Ti3MoIr2 (P-3m1), (10-12) slab / r²SCAN / work function 3.8 eV
La7Ga16TaO36 (P1) / r²SCAN / magnetic moment 0.0 μB per atom
Bi2Ge3O9 (P63/m) / r²SCAN / volume 15 Å³ per atom; vs lab value: volume 14.86 Å³/atom (diffraction)
ZnIn2Se4 (I-4), (101) surface / r²SCAN+rVV10 (remark: may be polar) / surface energy 0.6 J/m²